moissanite-6H (SiC), (11-20) biaxial strain, ε = +3%
functional: DFT (r2SCAN)
remark: without LO-TO splitting
highest Γ-point phonon frequency: 889 cm⁻¹
experimental value: unstrained SiC (3-layer polytype, F-43m): highest zone-centre phonon = 795 cm⁻¹ (Raman)